{"compound": "ordered Ta₀.₅Nb₀.₅AsSb₀.₇₅P₀.₂₅", "space_group": "Cm, no. 8", "method": "PET-OMat-S (machine-learned potential)", "formation energy [eV per atom]": -0.3}
{"compound": "RuCoAl2", "space_group": "P4/mmm", "system": "(110) surface, 8.2 Å film", "method": "DFT-PBEsol", "mean distance to the nearest neighbour [Å]": 2.470, "distance between the film's outermost nuclei [Å]": 6.273, "shortest distance between two atoms [Å]": 2.402}
{"compound": "silicon carbide", "space_group": "P6̄m2, no. 187", "system": "two-dimensional structure, layer count 2", "measured": "SiC (cubic, F-43m): ionisation energy = 7 eV (photoemission threshold)", "method": "rev-vdW-DF2", "remark": "doubtful", "ionization energy [eV]": 5.4}
{"compound": "ordered Cd₀.₅Hg₀.₅Te (112̄0) surface", "space_group": "P3m1, no. 156", "system": "11.5 Å thin film", "method": "hybrid DFT (HSE06)", "electron affinity [eV]": 4.0}
{"compound": "zinc-blende gallium(III) phosphide (110) surface", "space_group": "F4̄3m, no. 216", "system": "5.8 Å thin film", "measured": "ionisation energy = 6.01 eV ((110) face)", "method": "DFT-PBE", "ionization energy [eV]": 5.4}
{"compound": "intermetallic YCoGa₅", "space_group": "P4/mmm, no. 123", "system": "neutral Hᵢ, 28-site supercell", "method": "DFT-PBE", "density of states within about 0.4 eV of the Fermi level [states/eV per atom]": 0.346}
{"compound": "MoSeTe", "space_group": "P3̄m1, no. 164", "system": "two-dimensional structure, layer count 4", "method": "DFT (LDA)", "electron affinity [eV]": 4.7}
{"compound": "intermetallic TiTaRe₂ (110) surface", "space_group": "Fm3̄m, no. 225", "system": "8.9 Å thin film", "method": "DFT (LDA)", "work function [eV]": 5.0}